First-principles data

Within r²SCAN+SOC, EuGe2-type barium disilicide (ε_[112̄0] = -0.8%, uniaxial) is found to have a V/N of 25.5 A^3/atom. Experimentally, unstrained BaSi2 (P-3m1) has a volume of 25.20 Å³/atom (diffraction).
Al₅N₄P (I4̄m2, tetragonal) was studied in r²SCAN, where its V/N equals 12.0 A^3/atom.
LaBr2I (Cmcm) was studied in HISS (remark: doubtful: it relaxed to a cell whose proportions differ from the given one's by over 8%), where its V/N equals 36.3 A^3/atom.
NbAgGa₂ (P4/mmm, tetragonal) was studied in r²SCAN, where its V/N equals 16.2 A^3/atom.
Ga2GeSe (I-42d) was studied in PBEsol+D3(BJ), where its V/N equals 23.2 A^3/atom.
Within HSE12s, Zn₃Al (R3̄m, rhombohedral) is found to have a V/N of 15.7 A^3/atom.
Mg₆AlSn (Amm2, orthorhombic) was studied in BLYP, where its V/N equals 23.0 A^3/atom.
Within HISS+SOC, NiAuIn (Imma, orthorhombic) (ε_[010] = +1%, uniaxial) is found to have a V/N of 18.1 A^3/atom.